First-principles data

crystal  space group  system  method  remark  computed energy band gap [eV]  lab value
Y2BiSbS6  Pm, No. 6  -  GLLB-SC  -  1.76  -
Ti3Mo5  P-4m2, No. 115  -  MS0  -  0.00  -
MgZnCuInS4  I-4  +6.75% shear strain between [001] and [110]  DFT-PBEsol  -  0.86  -
ZnAlSbTe  R3m, No. 160  -2% strain applied along the [1-100] axis  DFT (LDA)  -  0.89  -
ordered Pb2HgS1.5Se1.5  C2/m, No. 12  -  DFT-HSE06  doubtful  0.37  -
V2MoCr  F-43m, No. 216  -  DFT-r2SCAN  -  0.00  -
Pt3In  Cmmm, No. 65  -  HSEsol+SOC  -  0.00  Pt3In (Cu3Au type, Pm-3m): band gap = 0 eV (a metal, no gap)
LiTlCl2  Cmcm  -1.5% biaxial strain in the (010) plane  DFT-HSE06  -  4.12  -
HfIn2Pt2  C2/m, No. 12  -  DFT-HSE06  -  0.00  -
ordered Ba0.25Ca0.75Se  P4/mmm, No. 123  under an applied pressure of 6 GPa  DFT-PBEsol  -  1.46  -
magnesium orthosilicate  P-3m1, No. 164  biaxially strained by +2% in the (0001) plane  DFT-HSE06  -  6.45  unstrained Mg2SiO4 (forsterite, Pnma): band gap = 8.4 eV (single crystal)
W6Ge2P  P-62m, No. 189  -  TPSS  -  0.00  -
Ru2AlSi  Fm-3m, No. 225  uniaxially strained by +1% along [110], zero transverse strain  r2SCAN+rVV10  -  0.00  -
KBi2NbO6  C2/m  -  DFT-HSE06  -  4.13  -
SrCuGe  I4_1md, No. 109  -  DFT-PBEsol  -  0.00  -
Co5In  P-62m, No. 189  -  DFT-r2SCAN  -  0.00  -
TaNiIr2  I-4m2  -  optB88-vdW  -  0.00  -
ordered SnS1.25Se0.75  P3m1, No. 156  -  HSE06+D3(BJ)  -  1.47  SnS1.25Se0.75 (alloy, P-3m1): optical gap = 1.71 eV (300 K, piezoreflectance)
magnesium telluride  P4/nmm, No. 129  -  GLLB-SC  -  3.58  MgTe (F-43m): band gap = 3.67 eV (2 K)
Pb2ZnSnTe4  R3m, No. 160  -  DFT-HSE06  -  0.00  -
Sr2AsBr  R-3m, No. 166  biaxially strained by +1.2% in the (0001) plane  PBE0  -  2.72  -
Ti4AgAl5  P4/mmm, No. 123  same cell size and shape as Ni4AgAl5  HSE03  -  0.00  -
AsSeCl  C2/m, No. 12  under an applied pressure of 1 GPa  HSE06+D3(BJ)  -  1.44  -
Ba2ZrGeO6  Fm-3m, No. 225  same cell size and shape as Ba2ZrSnO6  DFT-HSE06  -  4.59  -
SrMg2PtIn  I4mm, No. 107  -  OFR2  -  0.00  -
ordered Mg0.4Cd0.6S0.8Se0.2  R3m, No. 160  -  DFT-HSE06  -  2.12  -
PdCu4Bi  F-43m, No. 216  -  DFT-HSE06  -  0.00  -
AcGaF6  R-3m  at 16 GPa  DFT-HSE06  -  9.38  -
HfSiGe2O8  Cmmm, No. 65  -  DFT-r2SCAN  -  3.05  -
CuHg2GaSe4  I-4  -  r2SCAN+rVV10+SOC  -  0.00  -
HfIrBi  F-43m, No. 216  same cell size and shape as HfCoBi  DFT (LDA)  -  0.85  -
Hf3TiN3  R3m, No. 160  -  PBEsol+DMFT  -  0.00  -